DFT results

Compound  Symmetry  Theory  Bulk modulus [GPa]  measured
HfZr2Ni3PdAs4  Pm  r2SCAN  141  -
SrZnAl  C2/m  r2SCAN  40  -
TiOBr  Pmmn  r2SCAN+U+rVV10  42  bulk modulus 33.7 GPa (orthorhombic layered oxyhalide, ambient-pressure phase, 300 K, synchrotron x-ray powder diffraction)
Rb2SiS3  C2/m  r2SCAN+rVV10  21  -
ScMg8Pt6  R-3  r2SCAN  96  -
Ni3PdO6  R3  r2SCAN+U  205  -
CrFe4Pt  F-43m  r2SCAN  163  -
Ni9Al2As  P4/mmm  r2SCAN  203  -